Computed values

Formula	Space group	Case	Functional	Volume per atom [Å³ per atom]	experimental value
PbLa$_2$TiO$_6$ (lead lanthanum titanium oxide)	R$\bar{3}$	-	r²SCAN	15.0	-
ordered Mg$_{0.2}$Cd$_{0.2}$Hg$_{0.6}$Se	R3m	-	PET-OMat-S (machine-learned potential)	29.8	-
Pd$_3$In intermetallic	Pm$\bar{3}$m	-1.5% biaxial strain in the (111) plane	MACE-MPA-0 (machine-learned potential)	16.5	-
Li$_2$CuSb (lithium copper antimonide)	F$\bar{4}$3m	-	r²SCAN	15.7	-
Nb$_4$N$_5$ (niobium nitride)	I4/m	-1.6% biaxial strain in the (001) plane	GGA-PBEsol	10.8	unstrained Nb4N5 (I4/m): volume 11.28 Å³/atom (diffraction)
cubic boron nitride	-	-	r²SCAN	5.9	volume 5.91 Å³/atom (diffraction)
TaBiO5	P4/n	-	optB88-vdW	14.0	-
ordered Zn$_{0.4}$Cd$_{0.6}$S$_{0.2}$Se$_{0.8}$	Imm2	+0.75% biaxial strain in the (001) plane	GGA-PBEsol	25.1	-